First-principles data

GaAl4P4As [I-4] | PBEsol+D3(BJ) | formation energy: -0.45 eV/atom
AuPbSeF [P4/nmm], on the lattice of AgPbSeF | DFT-PBEsol | bulk modulus B_0: 71 GPa
Sr3Sn2O7 [Cmcm] | N12 (remark: doubtful: it includes the strain energy of another functional's geometry) | formation energy: -2.30 eV/atom
Hf4Fe4Cu2Rh2AlIn3 [Fmm2] | DFT-HSE06 | density of states N(E) averaged over approximately E_F ± 0.4 eV: 0.254 states/eV per atom | spin polarisation of the electronic states near the Fermi level: 11.26 % | max. atomic spin moment m_s: 2.753 μ_B
InScB2N4 [P3m1], lattice fixed to that of InAlB2N4 | GW (G0W0 from r2SCAN) | optical absorption threshold at 10 per micron: 4.016 eV | optical reflectivity at a wavelength of 589 nm: 18.95 % | index of refraction at 589 nm: 2.542 | Im(ñ) at 589 nm: 0.000 | index of refraction at 193 nm: 2.509 | Im(ñ) at 193 nm: 1.016
AuAsTe [C2/c] | HISS | calculated E_gap: 1.18 eV
tetragonal rutile VO2, -1.5% axial strain in the [110] direction | MACE-MPA-0 (machine-learned potential) | cell volume per atom: 10.3 A^3/atom; vs measured: unstrained VO2 (P42/mnm): volume 9.77 Å³/atom (diffraction)
Ti6CoAg [I4/mmm] | DFT-PBEsol | cell volume per atom: 15.5 A^3/atom
La2SbBr2 [P-3m1] | N12-SX | density of states N(E) averaged over approximately E_F ± 0.2 eV: 0.282 states/eV per atom
CuInSn [P4mm], at 4 GPa | LAK | density of states N(E) averaged over approximately E_F ± 0.2 eV: 0.355 states/eV per atom
MnIr2Ge [Fm-3m] | DFT-PBEsol (remark: doubtful: the cell is unstable against strain in DFT) | elastic modulus C11: 195.1 GPa | elastic modulus C12: 276.1 GPa | elastic modulus C44: 101.5 GPa
Rb2GeClBr5 [I4mm], lattice fixed to that of Cs2GeClBr5 | DFT-HSE06 (remark: doubtful) | hole effective mass m_h* harmonically averaged over directions: 1.443 m_e
CaPt2ZnSn [P4/nmm] | DFT-HSE06 (remark: without LO-TO splitting) | highest-frequency Γ mode without LO–TO splitting: 216 1/cm
WReTe4 [Cmm2] | rev-vdW-DF2 | formation energy: 0.07 eV/atom
BeMnSe2 [I-42d] | DFT-PBEsol | total magnetic moment per atom: 0.00 μB per atom
MoNbAs3 [C2/m] | DFT-PBEsol | cell volume per atom: 17.8 A^3/atom
RbSbTe2 [R3m] | PBE0 | calculated E_gap: 1.70 eV
SrBrCl [Cmmm] | rev-vdW-DF2 (remark: doubtful) | hole effective mass m_h* harmonically averaged over directions: 2.682 m_e
Mn2N [P63/mmc] | PET-OMat-S (machine-learned potential) | Hill shear modulus: 188.8 GPa | VRH-averaged elastic modulus E: 479.8 GPa | elastic modulus C11: 609.9 GPa | elastic modulus C12: 198.0 GPa | elastic modulus C13: 212.8 GPa | elastic modulus C33: 668.9 GPa
C14H4Br6N4 [P-1] | DFT (LDA) (remark: doubtful) | hole effective mass m_h* harmonically averaged over directions: 2.081 m_e
Mo4S3SeTe4 [P3m1] | DFT (LDA) (remark: doubtful: it includes the strain energy of another functional's geometry) | formation energy: -0.58 eV/atom
HfSi5N8 [F-43m] | SevenNet-0+D3(BJ) (machine-learned potential) | lowest optical-branch frequency at the BZ center (negative for an imaginary mode): 179.5 1/cm
Se2F [C2/m] | r2SCAN+D3(BJ) | calculated direct band gap: 0.809 eV
Sn2Zn5S7 [R3m] | DFT-r2SCAN | ρ: 4.166 g/cm³ | average nearest-neighbour interatomic distance: 2.400 Å | cell parameter a: 3.824 Å | c: 74.47 Å | mean Sn-site bond distance (CN = 4): 2.788 Å